Calculated properties

Al1 As1 Ga1 Sb1 (#160), biaxial ε_∥ = -2%, (10-10) plane by PET-MAD-S 1.6 (machine-learned potential) => volume per atom 25.2 Å³/atom
TiWC (P3m1) by optB88-vdW => mean density of states in a window of roughly ±0.2 eV centred on E_F 0.343 states/eV per atom, average Fermi velocity 2.169 10⁵ m/s
K1 La1 O6 Sr1 W1 (#216) by GGA-PBE => volume per atom 15.9 Å³/atom
D03 Fe3Ga by GGA-PBE => crystal density 8.258 g/cm^3, average nearest-neighbor distance ⟨d_NN⟩ 2.493 angstrom, a-axis lattice constant 5.757 angstrom, avg. NN distance at the Ga site (8 neighbors) 2.493 angstrom; vs experimental value: a = 5.812 Å
C2 Co3 Mg2 Pt3 (#115) by r²SCAN => calculated energy gap 0.00 eV
ScInAlN3 (P3m1) by GGA-PBE => volume per atom 11.0 Å³/atom
Cd1 Mg6 O8 Zn1 (#12), +2.25% [100] uniaxial strain by revPBE => calculated lowest direct bandgap 2.510 eV
ZrCo4Al8 (I4/mmm) by GGA-PBEsol => volume per atom 13.6 Å³/atom